Computed values

1. AgCo(SO₄)₂ (space group P1̄): r²SCAN+U gap slope with pressure -34.8 meV/GPa, theoretical gap slope with log volume 1.32 eV, theoretical least direct gap slope with log volume 1.46 eV, log moment slope with log volume 0.01, hydrostatic bulk modulus 37.9 GPa
2. Ba₂Te₃ (space group P1̄): r²SCAN+rVV10 gap slope with pressure -72.3 meV/GPa, theoretical gap slope with log volume 1.94 eV, theoretical least direct gap slope with log volume 1.70 eV, hydrostatic bulk modulus 26.9 GPa
3. BaFeP₂O₇ (space group P2₁/c): r²SCAN+U gap slope with pressure -7.8 meV/GPa, theoretical gap slope with log volume 0.49 eV, theoretical least direct gap slope with log volume 0.58 eV, log moment slope with log volume 0.00, hydrostatic bulk modulus 63.1 GPa
4. zinc silicate-V (space group Imma): DFT (r2SCAN) gap slope with pressure 28.8 meV/GPa, theoretical gap slope with log volume -5.37 eV, theoretical least direct gap slope with log volume -5.01 eV, hydrostatic bulk modulus 186 GPa
5. Ag₂TiF₈ (space group P3̄m1): DFT (r2SCAN) gap slope with pressure -0.3 meV/GPa, theoretical gap slope with log volume 0.02 eV, theoretical least direct gap slope with log volume -0.13 eV, log moment slope with log volume 0.38, hydrostatic bulk modulus 81.0 GPa
6. anticotunnite lithium sulfide: DFT (r2SCAN) gap slope with pressure -42.8 meV/GPa, theoretical gap slope with log volume 1.79 eV, hydrostatic bulk modulus 41.7 GPa [expt.: bulk modulus 137 GPa (anti-PbCl2 type)]
7. MnInGaO4 (space group Imma): r²SCAN+U gap slope with pressure 11.5 meV/GPa, theoretical gap slope with log volume -2.03 eV, theoretical least direct gap slope with log volume -2.03 eV, log moment slope with log volume 0.09, hydrostatic bulk modulus 175 GPa
8. Sr₃NiScO₆ (space group C2/c): r²SCAN+U gap slope with pressure -0.2 meV/GPa, theoretical gap slope with log volume 0.02 eV, theoretical least direct gap slope with log volume -0.03 eV, log moment slope with log volume 0.91, hydrostatic bulk modulus 121 GPa
9. antiperovskite Ca3BiN (space group Pm-3m): DFT (r2SCAN) gap slope with pressure -23.9 meV/GPa, theoretical gap slope with log volume 1.42 eV, theoretical least direct gap slope with log volume 1.42 eV, hydrostatic bulk modulus 59.4 GPa
10. Mg2CoF6 (space group R3): r²SCAN+U gap slope with pressure -3.7 meV/GPa, theoretical gap slope with log volume 0.25 eV, theoretical least direct gap slope with log volume 0.39 eV, log moment slope with log volume -0.01, hydrostatic bulk modulus 66.9 GPa
11. Ca₂ZnMnO₅ (space group Cmc2₁): r²SCAN+U gap slope with pressure -3.6 meV/GPa, theoretical gap slope with log volume 0.36 eV, theoretical least direct gap slope with log volume 0.43 eV, log moment slope with log volume 0.41, hydrostatic bulk modulus 99.1 GPa
12. Sr3Ir2O9 (space group R-3c): DFT (r2SCAN) gap slope with pressure -13.8 meV/GPa, theoretical gap slope with log volume 1.25 eV, theoretical least direct gap slope with log volume 1.42 eV, log moment slope with log volume 0.27, hydrostatic bulk modulus 90.2 GPa
13. Mg2In3TiS8 (space group R-3m): DFT (r2SCAN) gap slope with pressure -2.3 meV/GPa, theoretical gap slope with log volume 0.17 eV, theoretical least direct gap slope with log volume -0.02 eV, log moment slope with log volume 0.22, hydrostatic bulk modulus 74.8 GPa
14. ZnIn₂VO₆ (space group P1): r²SCAN+U gap slope with pressure -27.8 meV/GPa, theoretical gap slope with log volume 3.37 eV, theoretical least direct gap slope with log volume 2.99 eV, log moment slope with log volume 0.37, hydrostatic bulk modulus 121 GPa
15. Ba₃Ga(BO₃)₃ (space group R3̄): DFT (r2SCAN) gap slope with pressure 68.7 meV/GPa, theoretical gap slope with log volume -6.46 eV, theoretical least direct gap slope with log volume -6.57 eV, hydrostatic bulk modulus 94.0 GPa
16. LiSrBS₃ (space group Pnma): DFT (r2SCAN) gap slope with pressure -20.9 meV/GPa, theoretical gap slope with log volume 0.79 eV, theoretical least direct gap slope with log volume 0.59 eV, hydrostatic bulk modulus 37.9 GPa
17. qtz-C₈H₄F₆N₄Zn: r²SCAN+rVV10 gap slope with pressure -100 meV/GPa, theoretical gap slope with log volume 1.30 eV, theoretical least direct gap slope with log volume 0.75 eV, hydrostatic bulk modulus 12.9 GPa
18. Ba₃WO₅Cl₂ (space group Cmcm): DFT (r2SCAN) gap slope with pressure 16.2 meV/GPa, theoretical gap slope with log volume -0.75 eV, theoretical least direct gap slope with log volume -0.79 eV, hydrostatic bulk modulus 46.3 GPa
19. KCu₂Mg₂V₃O₁₂ (space group C2/c): DFT (r2SCAN) gap slope with pressure -27.3 meV/GPa, theoretical gap slope with log volume 2.63 eV, theoretical least direct gap slope with log volume 2.58 eV, log moment slope with log volume 0.05, hydrostatic bulk modulus 96.2 GPa
20. RhAsP (space group P2₁): DFT (r2SCAN) gap slope with pressure 3.2 meV/GPa, theoretical gap slope with log volume -0.52 eV, theoretical least direct gap slope with log volume -0.36 eV, hydrostatic bulk modulus 161 GPa
21. C₁₂H₁₂Cu₂N₂O₁₀ (space group P1̄): r²SCAN+rVV10 gap slope with pressure -33.2 meV/GPa, theoretical gap slope with log volume 0.83 eV, theoretical least direct gap slope with log volume 0.84 eV, log moment slope with log volume 0.00, hydrostatic bulk modulus 24.9 GPa
22. TcO₃F (pertechnetyl fluoride) (space group P2₁/c): r²SCAN+rVV10 gap slope with pressure -27.2 meV/GPa, theoretical gap slope with log volume 0.66 eV, theoretical least direct gap slope with log volume 0.88 eV, hydrostatic bulk modulus 24.3 GPa
23. Cs₂MnTe₂ (space group Ibam): r²SCAN+rVV10 gap slope with pressure -66.5 meV/GPa, theoretical gap slope with log volume 1.19 eV, theoretical least direct gap slope with log volume 1.34 eV, log moment slope with log volume 0.10, hydrostatic bulk modulus 17.8 GPa
24. Sr₅Ag₂F₁₂ (space group C2/m): DFT (r2SCAN) gap slope with pressure 4.7 meV/GPa, theoretical gap slope with log volume -0.22 eV, theoretical least direct gap slope with log volume -0.22 eV, hydrostatic bulk modulus 47.7 GPa
25. FeH₂C₈O₈F₁₂ (space group P1̄): r²SCAN+U+rVV10 gap slope with pressure -29.7 meV/GPa, theoretical gap slope with log volume 0.34 eV, theoretical least direct gap slope with log volume 0.41 eV, log moment slope with log volume 0.01, hydrostatic bulk modulus 11.4 GPa
26. Nd₂MgTiO₆ (neodymium magnesium titanate) (space group P2₁/c): DFT (r2SCAN) (remark: 4f levels left out) gap slope with pressure 14.2 meV/GPa, theoretical gap slope with log volume -2.36 eV, hydrostatic bulk modulus 166 GPa
27. Ge₂SeS (space group R3m): r²SCAN+rVV10 gap slope with pressure -610 meV/GPa, theoretical gap slope with log volume 8.46 eV, hydrostatic bulk modulus 13.9 GPa
28. cubic pyrochlore silver antimonate: DFT (r2SCAN) gap slope with pressure 34.1 meV/GPa, theoretical gap slope with log volume -5.08 eV, theoretical least direct gap slope with log volume -4.99 eV, hydrostatic bulk modulus 149 GPa
29. MgO (magnesium oxide) (space group P6₃/mmc): DFT (r2SCAN) gap slope with pressure 55.0 meV/GPa, theoretical gap slope with log volume -9.08 eV, theoretical least direct gap slope with log volume -9.09 eV, hydrostatic bulk modulus 165 GPa [expt.: MgO (Fm-3m): bulk modulus 164 GPa]
30. VO(PO₄) (vanadyl phosphate) (space group P4/n): r²SCAN+rVV10 gap slope with pressure 85.1 meV/GPa, theoretical gap slope with log volume -3.14 eV, theoretical least direct gap slope with log volume -2.16 eV, hydrostatic bulk modulus 36.9 GPa
31. BaFeSi4O10 (space group P21212): r²SCAN+U gap slope with pressure -15.3 meV/GPa, theoretical gap slope with log volume 0.84 eV, theoretical least direct gap slope with log volume 3.26 eV, log moment slope with log volume 0.07, hydrostatic bulk modulus 55.2 GPa [expt.: BaFeSi4O10 (gillespite I (tetragonal), P4/ncc): bulk modulus 62 GPa (single crystal, isothermal, static compression)]
32. SnN₂Se₂ (space group C2/m): r²SCAN+rVV10 gap slope with pressure -15.9 meV/GPa, theoretical gap slope with log volume 0.18 eV, theoretical least direct gap slope with log volume -0.08 eV, hydrostatic bulk modulus 11.2 GPa